Calculated properties

MnBi2Te4 (R-3m) by optB88-vdW => largest atomic spin magnetic moment 4.356 μB; vs experiment: ordered moment = 4.04 μB (for Mn, 10 K, neutron powder diffraction)
cubic cobalt monosilicide (F-43m, #216) by revPBE (remark: doubtful: it includes the strain energy of another functional's geometry) => relative energy vs. the P213 polymorph 958.8 meV per atom
stannite-type InZn2CuSe4, at a pressure of 1 GPa by PBE (remark: without LO-TO splitting) => highest Γ-point phonon frequency 213 1/cm
CoPtSi2 (Pmc21), +2.25% biaxial strain in the (001) plane by MACE-MPA-0 (machine-learned potential) => atomic volume 13.8 Å3/atom
monoclinic Ge2BiSbTeSe4 (Cm, #8), -1.2% equibiaxial strain in (100) by PBE (remark: doubtful) => elastic strain energy 2.130 meV per atom
Sc2MnSe4 (Fd-3m) by LDA (remark: doubtful: it includes the strain energy of another functional's geometry) => heat of formation -1.33 eV per atom
tetragonal hafnium silicate (P-42_1m, #113) by HSE06@PBE => calculated smallest direct gap 5.085 eV
rhombohedral PtSr4O6 (R-3c, #167), [1-100] axis strained uniaxially by +2% by SevenNet-0 (machine-learned potential) => atomic volume 15.5 Å3/atom; vs experiment: unstrained PtSr4O6 (R-3c): volume = 14.81 Å³/atom (diffraction)
trigonal Cr3YNaO8 (P3m1, #156) by PBE+U => largest atomic spin magnetic moment 2.270 μB
B1 indium nitride by MACE-MPA-0 (machine-learned potential) => modulus of rigidity (Hill average) 94.09 GPa, VRH Young's modulus 238.5 GPa, elastic stiffness coefficient c11 275.3 GPa, elastic stiffness coefficient c12 118.7 GPa, elastic stiffness coefficient c44 106.4 GPa, Poisson's ratio (Voigt–Reuss–Hill average) 0.267
trigonal Ge2SbAsTe5 (P3m1, #156), +1.5% equibiaxial strain in (0001) by rev-vdW-DF2 => cell length a 4.276 Å, unit-cell parameter c 16.63 Å, ρ 6.180 g/cm³, mean nearest-neighbour (NN) spacing 2.975 Å, shortest As–neighbor distance in the first coordination shell 2.886 Å, longest As–neighbour distance in the first coordination sphere 3.066 Å
gallium(II) sulfide, two-dimensional crystal, in the GaSe lattice by PBE => calculated band gap 1.28 eV
CdZn2O3 (P3m1) by HSE06 => calculated band gap 1.40 eV
cubic AlYS3 (Pm-3m, #221), at a pressure of 2.5 GPa by SevenNet-l3i5 (machine-learned potential) => atomic volume 19.2 Å3/atom
tetragonal SnSrO2 (P4mm, #99) by r2SCAN (remark: doubtful: it relaxed to a cell whose proportions differ from the given one's by over 8%) => atomic volume 18.0 Å3/atom
monoclinic niobium pentoxide (P2/m, #10) by PBEsol => ρ 4.599 g/cm³, mean nearest-neighbour (NN) spacing 1.919 Å, cell length a 3.831 Å, unit-cell edge length b 3.846 Å, unit-cell parameter c 6.746 Å, cell angle beta (conventional cell) 105.1 deg; vs experiment: density = 4.55 g/cm³ (H-Nb2O5), a = 21.08, b = 3.83, c = 19.33 Å (298 K, powder X-ray diffraction, on the paper's own axes)
orthorhombic Nb3Zr (Cmmm, #65), -2.4% equibiaxial strain in (001) by PET-OMat-S (machine-learned potential) => atomic volume 19.1 Å3/atom
Pb3ZrTi2O9 (Cmm2) by PBE => cell length a 5.574 Å, unit-cell edge length b 16.72 Å, unit-cell parameter c 4.594 Å, ρ 7.388 g/cm³, mean nearest-neighbour (NN) spacing 2.018 Å, shortest O–neighbor distance in the first coordination shell 1.743 Å
tetragonal GeSb2Se4 (I-4m2, #119) by PBEsol => heat of formation -0.17 eV per atom
tetragonal Mn3ScBa2O8 (P4/mmm, #123) by r2SCAN => largest atomic spin magnetic moment 3.950 μB
hexagonal SnTaS2 (P6_3/mmc, #194) by PBEsol => electronic density of states near the Fermi level (within about 0.2 eV) 0.269 states/eV per atom
TaNbW2O8 (Cmmm) by LDA => atomic volume 11.2 Å3/atom
cubic ScFe3C (Pm-3m, #221), in the Fe3AlC lattice by PBEsol => largest atomic spin magnetic moment 0.001 μB, Poisson's ratio (Voigt–Reuss–Hill average) 0.273, v_L (polycrystal) 8.356 km/s, polycrystalline transverse sound velocity 4.668 km/s, Debye characteristic temperature from elastic data 712.6 K
MgCoO2 (Cm), +0.5% biaxial strain in the (100) plane by rigid-ion Morse (force field) => elastic strain energy 0.223 meV per atom, avg. in-plane stress (+ = tension) 0.599 GPa